Q: What does PBE give for trigonal Sc2InGaN4 in P3m1, trigonal (ordered P3m1 structure with 10% unlike-atom pairs)?
A: The density ρ is 4.811 g/cm³, the average distance from each atom to its closest neighbor is 2.071 Å, the unit-cell edge length a is 3.471 Å and the unit cell dimension c is 21.87 Å.

Q: What does PBEsol give for In3GaN4 in P-43m (+2.4% biaxial strain in the (110) plane)?
A: The density ρ is 6.581 g/cm³, the average distance from each atom to its closest neighbor is 2.060 Å, the shortest center-to-vertex distance in the Ga coordination polyhedron is 1.986 Å, the d_max from Ga to its first coordination shell is 2.008 Å and the ε_⊥ (normal to the (110) plane) is -1.657 %.

Task: estimate the PBEsol result for InGaNSb in Pmm2.
Answer: density ρ 6.420 g/cm³, average distance from each atom to its closest neighbor 2.209 Å, unit-cell edge length a 3.286 Å, b-axis length 4.223 Å, unit cell dimension c 5.971 Å and average N-site bond length (4 nearest neighbors) 2.115 Å

Q: What does PBE give for BaSc2HfO6 in R32?
A: The density ρ is 6.141 g/cm³, the average distance from each atom to its closest neighbor is 2.069 Å, the unit-cell edge length a is 5.735 Å, the unit cell dimension c is 14.29 Å and the average Hf-site bond length (3 nearest neighbors) is 1.993 Å.

Task: estimate the PBE result for orthorhombic BiSbSe3 in Pmc21, orthorhombic.
Answer: density ρ 6.251 g/cm³, average distance from each atom to its closest neighbor 2.734 Å, unit-cell edge length a 4.098 Å, b-axis length 11.53 Å, unit cell dimension c 12.76 Å and mean first-shell distance at the Se site 2.911 Å

Q: What does PBEsol give for rhombohedral TaNbCN in R3m, rhombohedral?
A: The density ρ is 11.49 g/cm³, the average distance from each atom to its closest neighbor is 2.179 Å, the unit-cell edge length a is 3.127 Å, the unit cell dimension c is 15.36 Å and the shortest interatomic distance involving Nb is 2.166 Å.

Q: What does PBEsol give for rock-salt silver monochloride in Fm-3m, cubic (initial space group P21/m)?
A: The density ρ is 5.900 g/cm³, the average distance from each atom to its closest neighbor is 2.722 Å, the unit-cell edge length a is 5.444 Å and the shortest interatomic distance involving Ag is 2.722 Å.
In experiments on it, the density is 5.56 g/cm³ (face centered cubic) and a = 5.55 Å.

Task: estimate the PBEsol result for trigonal InAlN2 in P3m1, trigonal.
Answer: density ρ 5.463 g/cm³, average distance from each atom to its closest neighbor 1.972 Å, unit-cell edge length a 3.315 Å, unit cell dimension c 10.85 Å and average Al-site bond length (4 nearest neighbors) 1.960 Å

Task: estimate the rev-vdW-DF2 result for SbBP2 in P-3m1.
Answer: density ρ 4.596 g/cm³, average distance from each atom to its closest neighbor 2.127 Å, unit-cell edge length a 3.234 Å, unit cell dimension c 15.52 Å and average P-site bond length (3 nearest neighbors) 2.096 Å

Task: estimate the PBE result for fcc copper (remark: doubtful).
Answer: density ρ 8.798 g/cm³
When Cu (Fm-3m) is measured, the density is 8.9 g/cm³ (fcc).

Task: estimate the PBEsol result for orthorhombic Cs2Pd3Se4 in Fddd, orthorhombic.
Answer: density ρ 5.888 g/cm³, average distance from each atom to its closest neighbor 2.740 Å, unit-cell edge length a 6.408 Å, b-axis length 11.19 Å, unit cell dimension c 28.34 Å and average Cs-site bond length (17 nearest neighbors) 3.894 Å

Q: What does PBE give for β-PtAl (ε_biax = +1.5% in the (001) plane)?
A: The density ρ is 12.49 g/cm³, the average distance from each atom to its closest neighbor is 2.678 Å, the shortest center-to-vertex distance in the Pt coordination polyhedron is 2.678 Å, the d_max from Pt to its first coordination shell is 2.678 Å and the ε_⊥ (normal to the (001) plane) is -2.810 %.
Measurements on unstrained PtAl (P213) find a density of 12.8 g/cm³ (X-ray).

Task: estimate the PBE result for tetragonal Li2FeTe2 in P-4m2, tetragonal (remark: not the ground state).
Answer: density ρ 4.183 g/cm³, average distance from each atom to its closest neighbor 2.726 Å, unit-cell edge length a 4.402 Å, unit cell dimension c 6.658 Å and average Fe-site bond length (4 nearest neighbors) 2.703 Å

Task: estimate the PBE result for cubic V4GaS8 (under uniaxial strain of +2.4% in the [001] direction).
Answer: density ρ 3.782 g/cm³, average distance from each atom to its closest neighbor 2.307 Å, shortest center-to-vertex distance in the S coordination polyhedron 2.305 Å, d_max from S to its first coordination shell 2.582 Å and ⟨ε_⊥⟩ -0.629 %

Task: estimate the PBEsol result for orthorhombic Ga2AlNAs2 in Imm2, orthorhombic.
Answer: density ρ 5.081 g/cm³, average distance from each atom to its closest neighbor 2.214 Å, unit-cell edge length a 3.704 Å, b-axis length 3.780 Å, unit cell dimension c 15.42 Å and average As-site bond length (4 nearest neighbors) 2.392 Å

Task: estimate the PBE result for cubic HfPd5 in F-43m, cubic.
Answer: density ρ 11.95 g/cm³, average distance from each atom to its closest neighbor 2.740 Å, unit-cell edge length a 7.338 Å and mean first-shell distance at the Pd site 2.787 Å